SO2 (space group P42/mnm) / vdW-DF3-opt2 / mean atomic volume 10.4 Å^3/atom; vs lab value: SO2 (Aea2): volume = 18.45 Å³/atom (143 K, diffraction)
Ta2WO8 (space group Cm) / PET-OMat-S (machine-learned potential) / G_Hill 68.33 GPa / aggregate Young's modulus Y (VRH) 182.5 GPa / polycrystalline Poisson's ratio ν (Hill average) 0.335 / polycrystalline longitudinal elastic wave velocity v_l 6.260 km s⁻¹ / v_t (polycrystal) 3.117 km s⁻¹ / θ_D from elastic constants 427.4 K
HfNi7 (space group P-6m2) / LDA (VWN) / average DOS within approximately ±0.2 eV of the Fermi level 1.782 states/eV per atom / spin polarization near the Fermi level -20.18 % / maximum spin magnetic moment on a single atom 0.176 μ_B
Ti4CoNi8Al3 (space group P4/mmm, No. 123), under 8 GPa / HSEsol / theoretical band gap 0.00 eV
Fe3Ni (space group P2/m, No. 10), uniaxially strained by +2% along [100], zero transverse strain / PBEsol+SOC / net magnetization 2.07 Bohr magnetons per atom
Ti3Nb2C4 (space group C2/m), -2.4% biaxial strain in the (010) plane / DFT (PBEsol) / average DOS within approximately ±0.2 eV of the Fermi level 0.343 states/eV per atom / strain-induced change in total energy 23.99 meV atom⁻¹ / avg. in-plane stress (+ = tension) -13.83 GPa
Ba2InO3F (space group P4/nmm, No. 129) / HSE06 hybrid DFT / theoretical min. direct gap 4.463 eV
SnTeS4 (space group P2/m, No. 10), applied [100]–[010] shear of +3% / HSE06+D3 / theoretical band gap 1.33 eV
Ti2Ni5 (space group R-3m, No. 166) / r2SCAN meta-GGA / volumetric mass density 7.573 g/cm³ / mean NN distance 2.500 Å / length of lattice vector a 2.593 Å / length of lattice vector c 43.95 Å / average of the 12 shortest interatomic distances from the Ni site 2.543 Å
Rb3NbO4 (space group I-42m, No. 121) / BEEF-vdW / θ_D from elastic constants 170.3 K
Hg8S3Se4Te (space group P4/mmm, No. 123) / DFT-LDA / theoretical band gap 0.00 eV
Y3Pd2Cd (space group P4/mmm, No. 123) / SevenNet-0 (machine-learned potential) (remark: without LO-TO splitting) / highest Γ-point phonon frequency 162 cm⁻¹
MoRu4Co3 (space group Cmm2, No. 35), under 4.5 GPa / DFT (PBEsol) / average DOS within approximately ±0.2 eV of the Fermi level 1.144 states/eV per atom / spin polarization near the Fermi level 3.67 % / maximum spin magnetic moment on a single atom 0.493 μ_B
In2Zn2O5 (space group P-3m1) / DFT-LDA (remark: doubtful: it includes the strain energy of another functional's geometry) / formation energy -1.67 eV/atom
PdAl2F8 (space group C2/m, No. 12) / rev-vdW-DF2 / volumetric mass density 3.291 g/cm³ / mean NN distance 1.731 Å / length of lattice vector c 5.334 Å / lattice angle β of the conventional cell 108.9 degrees / average of the 4 shortest interatomic distances from the Al site 1.715 Å
TiSe5 (space group Cmcm, No. 63), +1.2% (010) biaxial strain / mBEEF / reflectance (589 nm) 46.28 % / refractive index at a wavelength of 589 nm 2.404 / extinction coefficient k at 589 nm 2.512 / refractive index at a wavelength of 193 nm 1.014 / extinction coefficient k at 193 nm 1.430
MgHg2Be2Te5 (space group Imm2, No. 44) / r2SCAN meta-GGA / mean atomic volume 29.7 Å^3/atom
Co4FePtNi12 (space group P-1), +1% uniaxial strain along [100] / DFT (PBEsol) / d_max from Ni to its first coordination shell 2.556 Å / average transverse strain -0.277 %
Ti3VN2 (space group Imma, No. 74) / r2SCAN meta-GGA / formation energy -1.37 eV/atom
omega-phase titanium / DFT-LDA / average DOS within approximately ±0.2 eV of the Fermi level 1.014 states/eV per atom / mean carrier speed at the Fermi energy 2.392 10⁵ m/s
B2 FeCo (space group Pm-3m) / SCAN+rVV10 / mean atomic volume 11.2 Å^3/atom; vs lab value: volume = 11.66 Å³/atom (diffraction)
C6Cl4O2 (space group P21/c, No. 14), under 3 GPa / r2SCAN+rVV10 / mean atomic volume 14.3 Å^3/atom; vs lab value: C6Cl4O2 (P21/c) at ambient pressure: volume = 17.01 Å³/atom (100 K, diffraction)
Y2Pt5P2 (space group P4/mmm) / PET-OMat-S (machine-learned potential) / C44 51.62 GPa / polycrystalline Poisson's ratio ν (Hill average) 0.385 / polycrystalline longitudinal elastic wave velocity v_l 3.979 km s⁻¹ / v_t (polycrystal) 1.721 km s⁻¹ / θ_D from elastic constants 224.5 K
NiAg4 (space group Immm) / optB86b-vdW / average DOS within approximately ±0.2 eV of the Fermi level 0.520 states/eV per atom
rock-salt InN (space group Fm-3m), -1.6% biaxial strain in the (001) plane / WC / lowest optical phonon frequency at Γ (imaginary shown as negative) 227.5 cm⁻¹
YInN2 (space group C2/m, No. 12) / SevenNet-0 (machine-learned potential) / mean atomic volume 14.0 Å^3/atom
MgHf2C (space group R3m, No. 160) / HSE06 hybrid DFT / formation energy -0.54 eV/atom
AgAl4 (space group R-3m, No. 166), under uniaxial strain of -1.2% in the [1-100] direction / r2SCAN meta-GGA / length of lattice vector c 34.24 Å / volumetric mass density 4.450 g/cm³ / mean NN distance 2.808 Å / shortest bond length from Ag to its first coordination sphere 2.813 Å / d_max from Ag to its first coordination shell 2.878 Å / average transverse strain 0.397 %
NbPt3 (space group Pm-3m, No. 221) / r2SCAN meta-GGA / average DOS within approximately ±0.2 eV of the Fermi level 1.291 states/eV per atom / mean carrier speed at the Fermi energy 2.614 10⁵ m/s / G_Hill 76.46 GPa / aggregate Young's modulus Y (VRH) 209.5 GPa / C11 361.7 GPa / C12 222.5 GPa
La6LuSe8 (space group Fm-3m, No. 225) / DFT (PBEsol) / theoretical band gap 0.00 eV
AsS2 (space group C2/m, No. 12) / PBEsol+D3(BJ) / theoretical band gap 0.90 eV
Zr3NbTa6Si8 (space group P1, No. 1) / MACE-MPA-0 (machine-learned potential) / lowest optical phonon frequency at Γ (imaginary shown as negative) 83.80 cm⁻¹